Compound  Symmetry  System  lab value  Functional  Remark  Result
cubic TiV3CN3  Pm-3m, no. 221  -  -  SevenNet-l3i5 (machine-learned potential)  -  shear modulus (Hill average) 88.93 GPa; Young's modulus (Hill average) 241.7 GPa; elastic constant C11 524.8 GPa; elastic constant C12 166.3 GPa; elastic constant C44 53.33 GPa; Poisson's ratio (Hill average) 0.359
tetragonal In2GaAsBi2  I-4m2, no. 119  -  -  PET-MAD-S 1.6 (machine-learned potential)  -  bulk modulus 43 GPa
monoclinic scandium(III) selenide  C2/c, no. 15  -  Sc2Se3 (Fddd): band gap 2.13 eV  evGW0@r2SCAN  -  computed band gap 2.05 eV
tetragonal Ti4MoCu3  P4mm, no. 99  -  -  SevenNet-0 (machine-learned potential)  without LO-TO splitting  highest zone-center phonon 229 cm-1
rhombohedral AlB  R-3m, no. 166  -  -  BEEF-vdW  -  density of states within about 0.2 eV of the Fermi level 0.195 states/eV per atom; mean Fermi velocity 12.94 10⁵ m/s
trigonal HfZrTiO6  P3m1, no. 156  -  -  PBEsol+DMFT  -  largest lasting moment of a d shell in the paramagnet 0.018 μB; largest instantaneous moment of a d shell 1.140 μB
tetragonal Tl2CaGeS4  I-42m, no. 121  -  -  GGA-PBEsol  without LO-TO splitting  highest zone-center phonon 358 cm-1
orthorhombic Ca4MgTe5  Immm, no. 71  +1% isotropic strain within the (001) plane  -  r²SCAN  -  longest distance from Mg to its first shell of neighbours 3.196 Å; strain normal to the (001) plane -0.606 %
cubic TiNi2  Fd-3m, no. 227  uniaxially strained by -0.8% along [001]  -  EAM (force field)  -  energy relative to the unstrained cell 0.388 meV/atom; uniaxial stress, positive in tension -1.218 GPa
L12 Pt3Ag  -  -  volume 14.83 Å³/atom (diffraction)  r²SCAN  -  volume 15.6 Å³/atom
tetragonal Mo2RhAl  P4/mmm, no. 123  -  -  GGA-PBEsol  -  volume 14.5 Å³/atom
monoclinic NaLiCdO2  C2/m, no. 12  +1.5% isotropic strain within the (001) plane  -  HSE  -  computed smallest direct gap 2.415 eV; energy relative to the unstrained cell 2.333 meV/atom; mean in-plane stress, positive in tension 1.857 GPa
orthorhombic LaYC4  Cmmm, no. 65  -  -  PET-OMat-S (machine-learned potential)  without LO-TO splitting  highest zone-center phonon 1661 cm-1
orthorhombic MgZn2Cd4O7  Imm2, no. 44  -  -  HSE  -  computed band gap 1.59 eV
hexagonal gallium ferrite  P63/mmc, no. 194  -  FeGaO3 (orthorhombic Pc2_1n, Pna21): saturation moment per atom 0.09 μB (ceramic, 5 K, vibrating sample magnetometry)  optB86b-vdW  not the ground state  magnetic moment 1.01 μB/atom
tetragonal LiCrBr4  I-4, no. 82  -  -  PET-OMat-S (machine-learned potential)  -  volume 34.9 Å³/atom
orthorhombic KCuS  Cmcm, no. 63  -  -  LDA  -  computed smallest direct gap 1.743 eV
tetragonal Sn4S5  I4/m, no. 87  -1.2% isotropic strain within the (110) plane  -  PET-OMAD-S (machine-learned potential)  without LO-TO splitting  highest zone-center phonon 218 cm-1
InAl2N3  Imm2  +1% biaxial strain in the (010) plane, other dimensions held  -  GGA-PBEsol  -  energy relative to the unstrained cell 2.852 meV/atom; mean in-plane stress, positive in tension 4.079 GPa
rhombohedral CaPbTe2  R-3m, no. 166  -  -  GGA-PBEsol  -  elastic Debye temperature 200.1 K
monoclinic Ag2HgGeS2Te2  C2, no. 5  uniaxially strained by -4.5% along [010], zero transverse strain  -  GGA-PBEsol  without LO-TO splitting  highest zone-center phonon 367 cm-1
orthorhombic IrAl5  Pmmm, no. 47  +1.6% isotropic strain within the (010) plane  -  r²SCAN  -  lattice constant a 2.907 Å; lattice constant b 3.737 Å; lattice constant c 8.373 Å; density 5.973 g/cm³; mean distance to the nearest neighbour 2.685 Å; shortest distance from Ir to its first shell of neighbours 2.698 Å
monoclinic CsKH2S2  Pm, no. 6  -  -  HISS  doubtful: it includes the strain energy of another functional's geometry  energy of mixing from KHS and CsHS in the R3m structure 23.97 meV/atom
trigonal CoNiCuAl3  P3m1, no. 156  -1.6% isotropic strain within the (11-20) plane  -  GGA-PBEsol  -  density of states within about 0.2 eV of the Fermi level 0.419 states/eV per atom; Drude plasma energy (mean over directions) 5.065 eV; resistivity times mean free path, ρλ (mean over directions) 11.23 10⁻¹⁶ Ω m²; energy relative to the unstrained cell 6.694 meV/atom; mean in-plane stress, positive in tension -5.773 GPa